Computed values

Crystal & Space group & Case & Method & Remark & Atomic volume [Å^3/atom] & lab value \\
\hline
PdAuAl₄ & R-3m & at p = 2.5 GPa & MACE-MPA-0 (machine-learned potential) & - & 18 & - \\
YLuTa₂O₈ & C2 & +2% strain applied along the [010] axis & MACE-MPA-0 (machine-learned potential) & - & 12 & - \\
SrNi₂Si₄ & Fddd & - & PBE & - & 18 & - \\
SnSi3O8 & C2 & +3% biaxial strain in the (001) plane & PBEsol & - & 17 & - \\
MnFeCo2 & Imm2 & - & MEAM (force field) & - & 11 & - \\
Hf₄Sn₂SiGeO₁₆ & P-4m2 & -3% strain applied along the [100] axis & PET-OMAD-S (machine-learned potential) & doubtful: the cells may differ in a second way, such as a distortion that only some of them made, so their differences needn't come from the stated change & 12 & - \\
Ti2Pt2GeSi & P-4m2 & - & PW91 & - & 18 & - \\
BiSc2InN4 & P4/mmm & - & SevenNet-0 (machine-learned potential) & - & 13 & - \\
vacancy-ordered double perovskite Rb2TeCl6 & Fm-3m & - & r2SCAN & - & 30 & volume 29.77 Å³/atom (diffraction) \\
CoFe & Pm-3m & -2% strain applied along the [111] axis & PET-OMat-S (machine-learned potential) & - & 11 & unstrained CoFe (Pm-3m): volume 11.66 Å³/atom (diffraction) \\
CoNiO2 & P4/mmm & - & MACE-MPA-0 (machine-learned potential) & not the ground state & 10 & - \\
hcp silver & - & - & r2SCAN & - & 17 & volume 17.81 Å³/atom (diffraction) \\
NbWTi₂O₈ & Pm & - & vdW-DF & - & 12 & - \\
Li3Al2Bi2 & C2/m & -1% biaxial strain in the (010) plane & PBEsol & - & 23 & - \\
hcp ruthenium & - & +1.5% isotropic strain within the (10-10) plane & LDA & - & 13 & unstrained Ru (P63/mmc): volume 13.57 Å³/atom (diffraction) \\
zinc-blende GaN & F-43m & +1% biaxial strain in the (001) plane & PET-MAD-S 1.6 (machine-learned potential) & - & 11 & unstrained GaN (P63mc): volume 11.52 Å³/atom (diffraction) \\